DFT results

sinoite (Si₂N₂O) / GGA-PBEsol / mean atomic volume 12.0 A^3/atom; vs experiment: volume = 11.81 Å³/atom (diffraction)
SrPb₂Se₃ (space group Immm) / GGA-PBEsol / directionally averaged hole effective mass (harmonic mean) 0.223 m₀
CsKCd2Sb2 (space group P-3m1), (11-20) surface, 7.2 Å film / r²SCAN / VBM depth below vacuum 3.83 eV
Ta₅TiIn₂ (space group I4/mmm) / HISS / D(E) averaged from about 0.4 eV below to about 0.4 eV above EF 0.477 states/eV per atom / Ti₃In–Ta₃In mixing energy (P4/mmm endmembers as reference) 68.06 meV per atom
Ta₂NbMoSe₈ (space group Imm2), Br-on-Se substitution (site 4 of 4), 1 out of 16 / MGGAC (remark: doubtful: the cells may differ in a second way, such as a distortion that only some of them made, so their differences needn't come from the stated change) / D(E) averaged from about 0.4 eV below to about 0.4 eV above EF 0.465 states/eV per atom
Cu₂HfSe₃ (space group P2₁/m), nanosheet, 2-layer slab / r2SCAN+D3(BJ) / E_vac − E_CBM 4.34 eV
ScHfZn₂ (space group P4/mmm) / GGA-PBEsol / formation energy -0.29 eV atom⁻¹
TiMoC₂ (space group R3̄m), (101̄0) facet, 3.5 Å slab / BEEF-vdW / work function φ 4.06 eV
M-YTaO4 (space group C2/c), Ba substituting for Y, 1 in 4 / TASK / net μ_spin per cell 1 μ_B / largest atomic spin magnetic moment 0.437 μ_B
Ca₅Zn₃ (space group Fmmm) / GGA-PBEsol / D(E) averaged from about 0.4 eV below to about 0.4 eV above EF 0.904 states/eV per atom
Li₄CaSb₂ (space group R3̄m) / GGA-PBEsol / electron band mass 0.35 m₀
Cr₂GaC MAX phase / vdW-DF3-opt1 / D(E) averaged from about 0.4 eV below to about 0.4 eV above EF 0.913 states/eV per atom
La₂GeI₂ (space group R3̄m), Te-on-I substitution, x_Te = 7.14% / rev-vdW-DF2 (remark: doubtful) / net μ_spin per cell 0.206 μ_B / largest atomic spin magnetic moment 0.011 μ_B
4H-Ag (space group P63/mmc), (11-20) surface, 4.3 Å film / GGA-PBEsol / work function φ 4.41 eV; vs experiment: Ag (Fm-3m): work function = 4.5 eV (value at 0 K)
La₂AsSb (space group R3̄m), P-on-As substitution, 1 out of 7 / HSE (remark: doubtful: it includes the strain energy of another functional's geometry) / substitution energy 0.16 eV
Ga₅AlN₅As (space group Cm), neutral vacancy on the Ga sublattice (site 1 of 5), simulation box of 36 atoms / r²SCAN / D(E) averaged from about 0.4 eV below to about 0.4 eV above EF 0.172 states/eV per atom